DFT results

- CuC2NH2Br, substitutional Te impurity at the Br site (TeBr) in a sheet, with 25% tellurium: DFT-HSE06 (remark: doubtful: a missing or small moment may come from starting with too little spin, or none) computed max. energy gap near E_F 0.884 eV, computed E_gap (HOMO-LUMO) 0.000 eV, cell spin magnetic moment 0.000 Bohr magnetons, highest spin moment of any atom 0.001 Bohr magnetons
- WSSe [P-6m2], I substituting for S, 1 in 8: r2SCAN+D3(BJ) computed max. energy gap near E_F 0.595 eV, computed E_gap (HOMO-LUMO) 0.000 eV; vs measured: WSSe (P3m1): optical gap = 1.89 eV (film, 1 layer, 4 K, reflectance contrast and photoluminescence)